crystal  space group  case  experiment  theory  result
tetragonal LiGd2N2  P4/nmm  -  -  DFT-r2SCAN  total magnetic moment per atom 0.00 μB per atom
SmNi3Zn2  P6/mmm  -  -  DFT-PBE  calculated density 8.35 g cm⁻³; DOS(E_F) 0.55 per eV per atom
trigonal NaLiSiF6  P321  -  -  GW (G0W0 from r2SCAN)  calculated band gap 13.66 eV
rock-salt SrTe  -  start: r²SCAN  smallest direct gap = 3.6 eV (optical spectroscopy)  GW (G0W0 from r2SCAN)  calculated band gap 3.36 eV
monoclinic Li2PtO3  C2/m  -  -  r2SCAN+rVV10  calculated density 7.77 g cm⁻³; cohesive energy 4.51 eV/atom
trigonal TlSbTe2  P-3m1  -  -  r2SCAN+rVV10  E_form -0.22 eV/atom
orthorhombic SrCaCdP2  Cmc21  -  -  HSEsol  E_form -1.05 eV/atom
orthorhombic ZrMnP  Pnma  -  saturation moment per atom = 0.6 μB (orthorhombic TiNiSi-type, 2 K, magnetometry)  DFT-PBE  total magnetic moment per atom 0.65 μB per atom
triclinic Bi3SbO7  P-1  -  -  DFT-r2SCAN  E_form -1.42 eV/atom
rhombohedral Mg3N2  R-3c  -  Mg3N2 (Ia-3): band gap = 2.8 eV  DFT-HSE06  calculated band gap 2.31 eV
orthorhombic UO3  Pnma  -  UO3 (phase not stated): band gap = 2.3 eV  DFT-r2SCAN  calculated band gap 2.08 eV
orthorhombic LiCd4As3  Imm2  -  -  DFT-r2SCAN  calculated density 5.79 g cm⁻³; energy relative to competing phases 103 meV atom⁻¹; cohesive energy 2.04 eV/atom; DOS(E_F) 0.02 per eV per atom
triclinic PbSbF7  P-1  -  -  r2SCAN+rVV10  calculated density 6.31 g cm⁻³; cohesive energy 3.96 eV/atom
monoclinic Tl6ThI10  C2/m  -  -  DFT-HSE06  calculated smallest direct band-gap energy E_g,dir 2.96 eV
tetragonal Cs2CdMn2S4  P42/nnm  -  -  r2SCAN+rVV10  largest atom-resolved magnetic moment 4.16 Bohr magnetons; magnetisation μ_0M 0.00 T; energy gain of the FM state over the most stable alternative spin configuration -105 meV per magnetic atom
rhombohedral Pb3Bi2Sn3S9  R3m  -  -  r2SCAN+rVV10  calculated density 6.46 g cm⁻³; energy relative to competing phases 48 meV atom⁻¹; cohesive energy 3.60 eV/atom
MgAuAl  F-43m  -  -  DFT-r2SCAN  shear modulus of elasticity 29.1 GPa; E 78 GPa
orthorhombic Rb5Co2O7  Fmm2  -  -  r2SCAN+U  E_form -1.29 eV/atom
orthorhombic Th2MnAl4  Cmcm  -  -  DFT-r2SCAN  largest atom-resolved magnetic moment 3.63 Bohr magnetons; energy gain of the FM state over the most stable alternative spin configuration -5 meV per magnetic atom
orthorhombic Y4Ir  Pbcm  -  -  DFT-r2SCAN  largest atom-resolved magnetic moment 0.26 Bohr magnetons; magnetisation μ_0M 0.08 T; magnitude of the spin polarization at the Fermi level 9 %; energy gain of the FM state over the most stable alternative spin configuration 27 meV per magnetic atom
tetragonal KCrF4  P4/mmm  -  -  r2SCAN with spin-orbit coupling in second variation  orbital magnetic moment of the most magnetic atom (r2SCAN) -0.029 Bohr magnetons
orthorhombic AuS2I  Pnnm  -  -  DFT-HSE06  calculated smallest direct band-gap energy E_g,dir 1.70 eV
Ba2CdTl3  P3m1  -  -  DFT-r2SCAN  calculated density 8.03 g cm⁻³; energy relative to competing phases 12 meV atom⁻¹; cohesive energy 2.37 eV/atom; DOS(E_F) 0.75 per eV per atom
tetragonal Ba3Mg6Pt2Cu4  I4/mmm  -  -  DFT-r2SCAN  E_form -0.29 eV/atom
orthorhombic YCoAl2  Cmcm  -  -  DFT-r2SCAN  total magnetic moment per atom 0.00 μB per atom
Cs2TaOI5  I4mm  -  -  r2SCAN+rVV10  total magnetic moment per atom 0.00 μB per atom
trigonal Li4Mg4Sn3  P-3m1  -  -  DFT-r2SCAN  total magnetic moment per atom 0.00 μB per atom
monoclinic LiMgAlO3  C2/m  -  -  DFT-r2SCAN  average volume per atom 8.3 Å3/atom
rhombohedral U2PS  R-3m  -  -  r2SCAN+rVV10  total magnetic moment per atom 1.31 μB per atom
monoclinic LiInS2  Cm  -  LiInS2 (Pna21): band gap = 3.57 eV (298 K)  an optimally tuned hybrid with spin-orbit coupling  calculated band gap 3.49 eV
cubic MgNi2Ga  Fm-3m  -  -  DFT-r2SCAN  E_form -0.30 eV/atom
rhombohedral Gd3Ag2Al7  R-3m  -  -  DFT-r2SCAN  E_form -0.49 eV/atom